DFT results

Cs2CoSiO4 [Cmc21], spins alternating (001) planes by PBE+U (remark: doubtful: it includes the strain energy of another functional's geometry) -> energy difference ΔE relative to the calculation started from ferromagnetic (FM) order -0.92 meV per Co atom
molybdenum boride MoB$_{4}$ [Immm, No. 71], ε$_{biax}$ = -1% in the (001) plane by GGA-PBEsol -> DOS near E$_{F}$ (about ±0.2 eV) 0.076 states/eV per atom, E(ε) − E(0) 3.719 meV atom⁻¹, average in-plane stress (tensile positive) -7.087 GPa
ordered Hf$_{0.25}$Zr$_{0.75}$Se$_{2}$ [P1, No. 1] by GGA-PBEsol -> volume per atom 22.6 Å3/atom
strontium gallium selenide SrGa$_{2}$Se$_{4}$ [Cccm, No. 66], +2.4% (010) biaxial strain, out-of-plane dimension fixed by r2SCAN meta-GGA -> average nearest-neighbor distance ⟨d$_{NN}$⟩ 2.558 Å, minimum distance from Ga to its nearest neighbors 2.423 Å, longest Ga–X distance (X = first-shell neighbor) 2.457 Å
TiO2-II [Pbcn], +0.8% uniaxial strain along [001] by MACE-MPA-0 (machine-learned potential) -> volume per atom 10.6 Å3/atom; vs experiment: unstrained TiO2 (P42/mnm): volume 10.39 Å³/atom (diffraction)
barium scandium tantalum oxide Ba$_{2}$ScTaO$_{6}$ [P4/mmm, No. 123] by SevenNet-0 (machine-learned potential) -> Voigt–Reuss–Hill shear modulus 87.02 GPa, Hill-averaged Young's modulus 216.1 GPa, elastic constant C$_{11}$ 284.5 GPa, elastic constant C$_{12}$ 86.48 GPa, elastic constant C$_{13}$ 77.42 GPa, elastic constant C$_{33}$ 216.6 GPa
WMo3S3Se5 [P3m1], +4.5% shear strain between [0001] and [1-100] by GFN1-xTB (tight binding) (remark: doubtful: it relaxed to a cell whose proportions differ from the given one's by over 8%) -> E(ε) − E(0) 0.842 meV atom⁻¹, tangential stress 0.220 GPa
ordered Mg$_{0.2}$Cd$_{0.8}$O [Cm, No. 8], under an applied pressure of 2.5 GPa by GGA-PBEsol (remark: doubtful: the gap is so narrow that the bands may be crossed or inverted) -> computed E$_{g}$ 0.09 eV